Crystal, Space group, Case, Theory, Remark, Result, experiment
CrAgSrTe3(010) surface, P2_1/m, 4.2 Å thin film, LDA, doubtful: it includes the strain energy of another functional's geometry, surface energy 0.54 J/m2, -
CsRbCd2P2, P-3m1, "(11-20) surface, 8.8 Å film", HISS, -, calculated smallest direct gap 1.849 eV, -
SnSrS2(100) surface, P2_1/m, 12.6 Å thin film, SevenNet-l3i5 (machine-learned potential), -, surface energy 0.37 J/m2, -
FeMnAs(10-10) surface, P-62m, 5.4 Å thin film, HSE06, -, magnetic moment 2.33 μB/atom, -
Ta2TiZrSi8, Pmm2, "lead substituting for titanium (Pb_Ti), 1 out of 4", r2SCAN+rVV10, doubtful: it includes the strain energy of another functional's geometry, substitution energy 6.30 eV, -
Na4NpO5, I4/m, -, PBEsol, -, formation energy -2.21 eV/atom, "formation enthalpy -2300 kJ/mol (298.15 K, solution calorimetry)"
AlZnNi4(100) surface, C2/m, 15.3 Å thin film, LDA, -, density of states within about 0.2 eV of the Fermi level 0.900 states/eV per atom, -
CeMnNi4, F-43m, "Er substituting for Ce, 1 in 4", PBEsol, -, substitution energy 0.02 eV, -
SnGe11, C222, "neutral germanium vacancy (V_Ge) (site 2 of 5), tin-rich, 24 atoms/cell", PET-OMAD-S (machine-learned potential), -, formation energy 2.15 eV, -
AlCuPt2(100) surface, I4/mmm, 8.0 Å thin film, optB88-vdW, -, density of states within about 0.2 eV of the Fermi level 0.453 states/eV per atom, -
SnTiZrS6, -, "bromine substituting for sulfur (Br_S) (site 1 of 2) in a sheet, 1 out of 24", LDA, doubtful: it includes the strain energy of another functional's geometry, substitution energy -0.87 eV, -
W6PtNi, P4/mmm, "Mn substituting for Ni, 1 in 4", r2SCAN, -, density of states within about 0.4 eV of the Fermi level 0.731 states/eV per atom; spin polarisation near the Fermi level -0.81 %; net spin moment of the cell 3.969 μB; largest spin moment on one atom 3.479 μB, -
Sn2Co2Ca(101) surface, I4/mmm, 7.8 Å thin film, r2SCAN, -, work function 4.06 eV, -
double perovskite ScBa2SbO6, -, "sulfur substituting for oxygen (S_O), 1 out of 24", PBEsol, -, calculated widest gap near the Fermi level 2.871 eV; calculated gap between filled and empty levels 2.871 eV, "undoped ScBa2SbO6 (Fm-3m): band gap 4.2 eV (powder, diffuse reflectance)"
AlAu2Sr2, Fdd2, "neutral aluminum-on-gold antisite (Al_Au), 30-atom simulation cell", PBEsol, -, density of states within about 0.4 eV of the Fermi level 0.582 states/eV per atom, -
W14TiHf, Cmmm, -, r2SCAN+SOC, -, density of states within about 0.4 eV of the Fermi level 0.446 states/eV per atom, -
dititanium carbide (Ti2C), Fd-3m, -, r2SCAN, -, density of states within about 0.4 eV of the Fermi level 0.496 states/eV per atom, -
1T-vanadium(IV) sulfide, -, -, HSE06+D3(BJ), doubtful, calculated band gap 0.38 eV, -
triiron tetraselenide (Fe3Se4), R-3, "sulfur substituting for selenium (S_Se) (4-fold site), 1 out of 16", PBEsol, "doubtful: the average over energy may be far from the value at the Fermi level itself, and can even change the other way", density of states within about 0.4 eV of the Fermi level 0.695 states/eV per atom; spin polarisation near the Fermi level 9.19 %, -
HgZn2SSe2, Pm, "Al substituting for Zn (site 2 of 4), 1 in 8", r2SCAN, -, substitution energy 0.47 eV, -
LiTl2TiCl6, R-3, "(10-10) surface, 6.0 Å film", HSE06, -, ionization potential 6.11 eV, -
Ru2Si, C2/m, -, r2SCAN, -, lattice constant a 10.11 Å; lattice constant b 2.833 Å; lattice constant c 5.633 Å; density 9.844 g/cm³; mean distance to the nearest neighbour 2.409 Å; β of the conventional cell 105.7 °, "Ru2Si (orthorhombic, Pnma): density 9.75 g/cm³"
BAl4PAs4, Cm, -, PBEsol, -, volume 20.6 Å³/atom, -
IrBaCsH6(110) surface, F-43m, 11.7 Å thin film, HSE06, -, calculated smallest direct gap 3.820 eV, -